Computed values

[SevenNet-0 (machine-learned potential)] BaPbHf2O6 (space group P4/mmm, No. 123), pressurized to 10 GPa: V/N = 13.8 Å3/atom
[DFT (r2SCAN)] Ti2CdSi (space group Pmmm, No. 47): calculated E_gap = 0.00 eV
[DFT (PBEsol)] RuCoRh (space group P3m1, No. 156): formation energy per atom = 0.12 eV atom⁻¹
[PET-OMat-S (machine-learned potential)] AlB3N2As2 (space group R3m): V/N = 11.3 Å3/atom
[HSE06@PBE] SnCdSe2, atomically thin sheet, uniaxially strained by +1.5% along a shortest lattice vector: calculated minimum direct band gap = 2.242 eV
[PET-OMat-S (machine-learned potential)] Sn2CGe (space group P3m1, No. 156) (remark: without LO-TO splitting): highest optical phonon frequency at Γ = 525 cm-1
[PET-MAD-S 1.6 (machine-learned potential)] B2Al3P2As3 (space group Imm2, No. 44) (remark: without LO-TO splitting): highest optical phonon frequency at Γ = 647 cm-1
[rigid-ion Morse (force field)] forsterite (Mg2SiO4) (space group Pnma, No. 62), -1.6% [100] uniaxial strain: strain energy = 1.239 meV/atom, axial stress under uniaxial loading (tensile positive) = -2.383 GPa
[r2SCAN+rVV10] PtNiGeSi (space group Pm, No. 6): DOS within ~0.2 eV of E_F = 0.260 states/eV per atom
[DFT (LDA)] GeO, atomically thin sheet (remark: without LO-TO splitting): highest optical phonon frequency at Γ = 583 cm-1
[hybrid DFT (HSE06)] RbCdClI2 (space group P4/mmm), at 4 GPa: calculated minimum direct band gap = 1.976 eV
[PET-OMat-S (machine-learned potential)] HfSiC2 (space group R3m): formation energy per atom = -0.02 eV atom⁻¹
[EAM (force field)] PdPtNi2 (space group P2/m, No. 10): G_VRH = 56.98 GPa, Young's modulus (Voigt–Reuss–Hill average) = 155.9 GPa, ν_H = 0.368, longitudinal sound speed in the polycrystalline material = 4.491 km s⁻¹, polycrystalline transverse sound velocity = 2.050 km s⁻¹, Debye temperature from elastic constants = 293.9 K
[PBE+U] Mn9Ni3O16 (space group C2): formation energy per atom = -1.83 eV atom⁻¹
[DFT (PBEsol)] Ti4C3N (space group R-3m), +1.5% biaxial strain in the (0001) plane: V/N = 10.0 Å3/atom
[DFT (PBEsol)] Mg2AsI (space group R3m), +1.5% uniaxial strain along [11-20]: strain energy = 0.751 meV/atom, axial stress under uniaxial loading (tensile positive) = 0.517 GPa
[DFT (PBEsol)] Sc2In (space group P63/mmc, No. 194), +1% (11-20) biaxial strain, out-of-plane dimension fixed: DOS within ~0.2 eV of E_F = 1.374 states/eV per atom, strain energy = 2.153 meV/atom, half-trace of the in-plane stress tensor (compression negative) = 1.585 GPa
[DFT (PBE)] Mn2AlO4 (space group Imma), +1.5% biaxial strain in the (001) plane, other dimensions held: nearest-neighbor distance averaged over all atoms = 1.878 Å, minimum first-shell distance around Mn = 1.996 Å, longest center-to-vertex distance in the Mn coordination polyhedron = 2.196 Å
[ADP (force field)] α-Zr (space group P63/mmc, No. 194), -1.2% isotropic strain within the (0001) plane: softest optical mode frequency at q = 0 (negative if unstable) = 82.02 cm-1
[optB88-vdW] InAlN2 (space group P3m1, No. 156): V/N = 13.4 Å3/atom
[DFT (PBE)] ZrGeO4 (space group P4/nbm, No. 125) (remark: doubtful): reciprocal of the direction-averaged inverse hole effective mass = 1.959 m_0
[DFT (PBE)] HfSc3N4 (space group Pm-3m): bulk modulus K = 221 GPa
[DFT (PBEsol)] Fe2In (space group Cmmm, No. 65), at the lattice parameters of Fe2Al: calculated E_gap = 0.00 eV
[GFN1-xTB (tight binding)] WMo3S3Se5 (space group P3m1, No. 156), +2.4% isotropic strain within the (0001) plane: reciprocal of the direction-averaged inverse hole effective mass = 1.193 m_0, strain energy = 11.52 meV/atom, half-trace of the in-plane stress tensor (compression negative) = 3.918 GPa
[DFT (PBEsol)] WRuIr2 (space group Pmm2, No. 25): V/N = 14.2 Å3/atom
[DFT (PBE)] Ga2TaNbN4 (space group P-6m2), P-6m2 order with 40% unlike pairs: V/N = 10.2 Å3/atom
[hybrid DFT (HSE06)] TiO2(B) (space group C2/m, No. 12): calculated minimum direct band gap = 4.468 eV [expt.: TiO2 (anatase, I41/amd): smallest direct gap 3.5 eV]
[DFT (PBE)] rock-salt HfN (space group Fm-3m), -0.8% biaxial strain in the (001) plane: mass density = 13.89 g cm⁻³, nearest-neighbor distance averaged over all atoms = 2.249 Å, minimum first-shell distance around N = 2.249 Å, longest center-to-vertex distance in the N coordination polyhedron = 2.274 Å, strain along the (001) plane normal = 0.316 % [expt.: unstrained HfN (fcc, Fm-3m): density 13.84 g/cm³ (theoretical density)]
[DFT (LDA)] ZrMnCu2 (space group P4mm), on the lattice of ZrTiCu2: magnetization M = 0.85 μB per atom
[RPBE] MgGeN2 (space group P3m1): softest optical mode frequency at q = 0 (negative if unstable) = 156.4 cm-1
[DFT (PBE)] WMo (space group Cmmm, No. 65), +1% isotropic strain within the (001) plane (remark: doubtful: the k-mesh, or the interpolation on it, may be too coarse): DOS within ~0.2 eV of E_F = 0.551 states/eV per atom
[DFT (PBE)] Zr3GeO8 (space group I-42m), +2% uniaxial strain along [110]: V/N = 11.3 Å3/atom [expt.: unstrained Zr3GeO8 (I-42m): volume 10.91 Å³/atom (diffraction)]